- Cu₃Al₂Ni [#47]: r²SCAN volume 12 Å³/atom
- ZnSc₆S₂ [#190]: r²SCAN volume 19 Å³/atom
- HfV2WO10 [P4], at 10 GPa: HSE06 volume 12 Å³/atom
- Pt₃Te₂ [#155], -0.75% (112̄0) biaxial strain: r²SCAN volume 21 Å³/atom
- alpha-silver gallium oxide, +0.8% [0001] uniaxial strain: LAK volume 13 Å³/atom; vs experiment: unstrained AgGaO2 (Pna21): volume 13.59 Å³/atom (293 K, diffraction)
- AlNi₂B₂ [#65]: MACE-MPA-0 (machine-learned potential) volume 9 Å³/atom
- Ni₆Pd₂CoFe₃ [#99], +1.5% (110) biaxial strain: PET-OMat-S (machine-learned potential) volume 12 Å³/atom
- bcc strontium: LDA volume 48 Å³/atom; vs experiment: Sr (Fm-3m): volume 56.32 Å³/atom (diffraction)